At the PBEsol level, HfZr2O6 (C2) (-2.4% uniaxial strain along [100]) shows a volume per atom of 25 Å^3/atom.

At the PBEsol level, HfSnO4 (R-3m) (at 7.5 GPa) shows a calculated E_gap of 2.6 eV.

According to PBEsol, GeSi2O6 (C222) (+0.8% biaxial strain in the (010) plane) (remark: doubtful) has a m_h* (harmonic average over directions) of 2.795 m₀.

At the PET-OMAD-S (machine-learned potential) level, ordered Ge0.3Si0.7 (Cm) shows a volume per atom of 21 Å^3/atom.

At the r2SCAN+rVV10 level, Ga3AlP3As (Cm) (+3% uniaxial strain along [010], other dimensions held) shows a m_h* (harmonic average over directions) of 0.230 m₀.

According to PBE, BaFe2Al9 (P6/mmm) has a volume per atom of 18 Å^3/atom.

According to SevenNet-0 (machine-learned potential), Mn2CoO3 (P-3m1) has an isotropic shear modulus μ (Hill approximation) of 44.96 GPa, an aggregate Young's modulus Y (VRH) of 120.2 GPa, an elastic constant C11 of 199.5 GPa, an elastic constant C12 of 107.5 GPa, an elastic constant C13 of 80.82 GPa and an elastic constant C33 of 176.8 GPa.

According to LDA, strontium iron niobate (P4/mmm) (remark: not the ground state) has a net magnetization of 0.3 μB per atom.

At the PBEsol level, a freestanding sheet of WRe2S3Se3 (+2% biaxial strain in its plane) shows a calculated E_gap of 0.3 eV.

According to PBEsol, hafnium mononitride (P63/mmc) (at 10 GPa) (remark: without LO-TO splitting) has a maximum zone-center phonon frequency (no LO-TO splitting) of 703 cm-1.

According to PBE0@PBE, InGaO3 (R3c) (+5.4% shear strain between [1-100] and [11-20]) has a calculated min. direct gap of 3.989 eV. Experiment gives unstrained InGaO3 (β-Ga2O3 type, C2/m) a band gap of 3.3 eV (approximate).

According to PBE, EuGa4 (I4/mmm) (+1.5% biaxial strain in the (001) plane) (remark: doubtful) has a DOS within ~0.2 eV of E_F of 0.449 states/eV per atom and a spin polarization near E_F of 39.59 %.

According to revPBE+D3(BJ), InAlPSb (Pmm2) (+1% biaxial strain in the (001) plane) has a calculated E_gap of 0.4 eV.

At the revPBE level, gallium(II) telluride (P63/mmc) (on the lattice of GaSe) shows a DOS within ~0.2 eV of E_F of 0.042 states/eV per atom.

At the LDA level, Sn4SSe7 (P3m1) (remark: doubtful) shows a DOS within ~0.4 eV of E_F of 0.406 states/eV per atom.

According to PBE, δ′-NbN (P63/mmc) has a volume per atom of 11 Å^3/atom. As measured, it has a volume of 10.55 Å³/atom (diffraction).